Calculated properties

Sc$_3$CuNi$_2$ [P4/mmm, no. 123] | r²SCAN+rVV10 | mean density of states in a window of roughly ±0.2 eV centred on E$_F$: 0.650 states/eV per atom
TaNi$_5$Al$_4$ [P4/mmm, no. 123] | MS0 | mean density of states in a window of roughly ±0.2 eV centred on E$_F$: 0.531 states/eV per atom
trigonal ordered ZrS0.5Se0.5Te [P3m1] | TM | mean density of states in a window of roughly ±0.2 eV centred on E$_F$: 0.489 states/eV per atom
Ni3Sn-type La$_3$Al | LDA | mean density of states in a window of roughly ±0.2 eV centred on E$_F$: 1.208 states/eV per atom
LaWO$_4$ [Cmmm, no. 65], on the lattice of ScWO4 | PBEsol+SOC | mean density of states in a window of roughly ±0.2 eV centred on E$_F$: 0.291 states/eV per atom
WRh$_3$ [P6$_3$/mmc, no. 194] | PBEsol | mean density of states in a window of roughly ±0.2 eV centred on E$_F$: 0.737 states/eV per atom
rock-salt InSe [Fm-3m], +2.25% biaxial strain in the (001) plane | PBEsol | mean density of states in a window of roughly ±0.2 eV centred on E$_F$: 0.471 states/eV per atom | ⟨v$_F$⟩: 8.491 10⁵ m/s
Mg$_2$ScAl [P4/mmm, no. 123] | PBEsol | mean density of states in a window of roughly ±0.2 eV centred on E$_F$: 0.558 states/eV per atom | ⟨v$_F$⟩: 5.321 10⁵ m/s
CMn2 [P-3m1] | mBEEF | mean density of states in a window of roughly ±0.2 eV centred on E$_F$: 0.657 states/eV per atom | ⟨v$_F$⟩: 3.160 10⁵ m/s | spin polarisation of the electronic states near the Fermi level: -40.63 % | largest local spin magnetic moment μ$_{spin}$: 2.829 μ_B
B2 CoAl | GW (G₀W₀@PBEsol) | mean density of states in a window of roughly ±0.2 eV centred on E$_F$: 0.409 states/eV per atom | ⟨v$_F$⟩: 2.516 10⁵ m/s
YCo4Ga [F-43m], -1% uniaxial strain along [001] | rMS-RPBEl | mean density of states in a window of roughly ±0.2 eV centred on E$_F$: 1.105 states/eV per atom | spin polarisation of the electronic states near the Fermi level: -49.12 % | largest local spin magnetic moment μ$_{spin}$: 1.257 μ_B | total energy per atom referenced to zero strain: 0.055 meV/atom | stress along the uniaxial loading direction (positive for tension): -0.068 GPa [experiment: unstrained YCo4Ga (alloy, P6/mmm): ordered moment 0.7 μB (for Co, 2 K, powder neutron diffraction)]
LaZn3Ga [I4mm] | PBEsol | mean density of states in a window of roughly ±0.2 eV centred on E$_F$: 0.407 states/eV per atom | G$_{Hill}$: 47.16 GPa | Young's modulus (Voigt–Reuss–Hill average): 118.6 GPa | C$_{11}$: 153.2 GPa | C$_{12}$: 30.52 GPa | C$_{13}$: 61.62 GPa